| Formula | Space group | System | Theory | Remark | Result | expt. |
|---|---|---|---|---|---|---|
| Ga₂InBP₄ | Amm2 | - | PBEsol | - | volume 19.1 Å³/atom | - |
| AlCu₂ | I4₁/amd | - | WC | - | density of states within about 0.4 eV of the Fermi level 0.245 states/eV per atom | - |
| GaV₈C₄ | P1̄ | neutral carbon vacancy (site 1 of 2), 26-site supercell | HSE06 | - | density of states within about 0.4 eV of the Fermi level 0.452 states/eV per atom | - |
| GaFeMn₂ | Fm3̄m | - | PBEsol+DMFT | - | largest lasting moment of a d shell in the paramagnet 2.140 μB; largest instantaneous moment of a d shell 2.730 μB | - |
| NbSe₄(100) surface | P4/mcc | slab thickness = 11.8 Å | mBEEF | - | density of states within about 0.2 eV of the Fermi level 0.397 states/eV per atom | - |
| Al₂SnO₄ | Ama2 | neutral tin vacancy, 42-atom cell, chemical potentials of the pure elements | HSE06 | - | formation energy 4.65 eV | - |
| cubic V₂ZrO₇ | Pa3̄ | substitutional tungsten on the vanadium site, substituted fraction x = 1/8 | HSE06 | - | computed widest gap near the Fermi level 3.142 eV; largest spin moment on one atom 0.445 μB | undoped V2ZrO7 (Pa-3): optical gap 2.05 eV (ceramic, 298 K, UV-vis absorption) |
| ZnCuAuRh | F4̄3m | - | PBEsol | - | density of states within about 0.2 eV of the Fermi level 0.215 states/eV per atom; mean Fermi velocity 8.133 10⁵ m/s; shear modulus (Hill average) 56.08 GPa; Young's modulus (Hill average) 153.1 GPa; elastic constant C11 216.8 GPa; elastic constant C12 173.9 GPa | - |
| Pt₂SnTiSe₈ | Cm | - | r2SCAN | doubtful: it includes the strain energy of another functional's geometry | formation energy -0.64 eV/atom | - |
| ordered TaWS₁.₅Se₂.₅ | Pm | neutral tantalum vacancy (site 1 of 2), 24-site supercell | rVV10 | - | density of states within about 0.4 eV of the Fermi level 0.266 states/eV per atom | - |
| AlIn₂AsSb₂(100) surface | I4̄m2 | slab thickness = 4.4 Å | MS-B86bl | - | electron affinity 3.71 eV | - |
| ordered BaIn₃.₅Al₀.₅ | P4̄m2 | neutral indium vacancy (site 3 of 5), 30-site supercell | LDA | - | density of states within about 0.4 eV of the Fermi level 0.367 states/eV per atom | - |
| Cu₂NiCo | P2/m | substitutional zinc on the copper site (next to 2 Co, 6 Cu and 4 Ni), x_Zn = 6.25% | r2SCAN | - | density of states within about 0.4 eV of the Fermi level 0.624 states/eV per atom; spin polarisation near the Fermi level -49.63 %; net spin moment of the cell 18.04 μB; largest spin moment on one atom 1.938 μB | - |
| TlHfS2F | P21/m | - | HSE06 | - | shortest distance between two atoms 1.955 Å | - |
| W₃B(010) surface | Cmcm | slab thickness = 9.2 Å | PBEsol | - | work function 5.09 eV | - |
| Hf2Co6B | Fm-3m | (111) surface, 17.2 Å film | r2SCAN | - | work function 4.74 eV | - |
| Pt₂SnTaSe₈ | Pm | - | r2SCAN+D3(BJ) | - | lattice constant a 5.875 Å; lattice constant b 3.686 Å; lattice constant c 12.95 Å; density 7.825 g/cm³; mean distance to the nearest neighbour 2.542 Å; β of the conventional cell 90.64 ° | - |
| Al₂Mn₃B₂ | Cmmm | - | HSE06 | - | computed band gap 0.00 eV | - |
| Cr₅V | Cmmm | neutral chromium vacancy (next to 4 Cr and 4 V), 24-site supercell, μ_V at the V-rich limit | MACE-MPA-0 (machine-learned potential) | - | formation energy 3.11 eV | - |
| CdSiP₂ chalcopyrite | - | substitutional selenium on the silicon site, substituted fraction x = 1/8 | DD-r2SCANH | - | computed widest gap near the Fermi level 1.045 eV; computed gap between filled and empty levels 1.045 eV | undoped CdSiP2 (I-42d): band gap 2.2 eV |
| CdI2-type TiTe₂ | - | substitutional germanium on the titanium site, x_Ge = 5.56% | rVV10 | - | density of states within about 0.4 eV of the Fermi level 0.524 states/eV per atom | - |
| Al₃Ta₄ | P6/mmm | substitutional tungsten on the tantalum site (8-fold site), substituted fraction x = 1/16 | PBEsol | - | density of states within about 0.4 eV of the Fermi level 0.750 states/eV per atom | - |
| AlPd₆Mo | P4/mmm | neutral molybdenum vacancy, 32-site supercell | HSE06 | - | density of states within about 0.4 eV of the Fermi level 0.299 states/eV per atom; spin polarisation near the Fermi level 4.46 %; net spin moment of the cell 0.515 μB; largest spin moment on one atom 0.311 μB | - |
| V₂HfCaO₈(100) surface | I4̄m2 | slab thickness = 7.0 Å | r2SCAN | - | surface energy 0.52 J/m2 | - |